Task: estimate the PBE result for ScAg2 in I4/mmm.
Answer: atomic volume 19 Å3/atom

Q: What does PBEsol give for SnSiGe2 in Pmm2 (-3% biaxial strain in the (010) plane, other dimensions held)?
A: The ΔE vs. the undeformed cell is 24.37 meV/atom and the average in-plane stress (tensile positive) is -5.397 GPa.

Task: estimate the PBE result for trigonal Se in P3121.
Answer: second-order elastic constant C33 73.03 GPa, second-order elastic constant C44 13.77 GPa and ν_VRH 0.224
Measurements on it find a C33 of 83.6 GPa (at room temperature, on a single crystal), a C44 of 18.3 GPa (at room temperature, on a single crystal) and a Poisson's ratio of 0.27 (trigonal, isotropic value calculated from elastic data).

Q: What does PBEsol give for AsGa4PSb2 in P3m1, No. 156?
A: The second-order elastic constant C44 is 28.60 GPa, the ν_VRH is 0.261, the Vickers hardness (empirical model) is 5.172 GPa, the aggregate compressional wave velocity V_P is 4.500 km s⁻¹, the speed of sound (shear waves, polycrystal) is 2.557 km s⁻¹ and the Debye temperature from elastic constants is 289.9 K.

Q: What does PET-OMat-S (machine-learned potential) give for Cr3Li2O8Te in R-3m, No. 166 (under biaxial strain of +2.25% in the (10-10) plane, other dimensions fixed)?
A: The ΔE vs. the undeformed cell is 9.352 meV/atom and the average in-plane stress (tensile positive) is 5.660 GPa.

Q: What does LDA give for a 2D sheet of Ge (remark: doubtful)?
A: The work function Φ is 4.7 eV.

Task: estimate the GFN1-xTB (tight binding) result for Ge3Si7 in R3m (-0.8% biaxial strain in the (010) plane) (remark: doubtful: the gap is so narrow that the bands may be inverted).
Answer: m_h* (harmonic average over directions) 0.206 m_0

Task: estimate the PBEsol result for the strontium calcium titanium oxide SrCaTi2O6 in P4mm, No. 99 ((001) biaxial strain, ε = +3.6%).
Answer: a-axis lattice constant 3.995 Å, unit cell dimension c 7.607 Å, crystallographic density D_x 4.369 g cm⁻³, mean NN distance 2.096 Å, shortest Sr–neighbor distance in the first coordination shell 2.753 Å and strain component in the direction normal to (001) -2.953 %

Task: estimate the PBEsol result for the lithium vanadium niobium oxide Li2VNbO6 in P4/m, No. 83.
Answer: lowest q = 0 optical phonon frequency ν_opt (minus sign if imaginary) -529.9 cm-1

Task: estimate the HSE06+D3(BJ) result for the magnesium tin oxide MgSnO2 in Imma, No. 74 (ordered Imm2 structure).
Answer: theoretical band gap E_g 2.6 eV

Q: What does PET-OMAD-S (machine-learned potential) give for the tantalum niobium carbide TaNbC2 in P-6, No. 174 (remark: without LO-TO splitting)?
A: The top zone-centre optical mode is 747 cm-1.

Q: What does GW (G₀W₀@LDA) give for the strontium sulfide SrS in Fm-3m, No. 225 (fixed SrSe cell)?
A: The theoretical band gap E_g is 4.4 eV.
Experiment gives unstrained SrS (rock salt, Fm-3m) a band gap of 4.3 eV (indirect).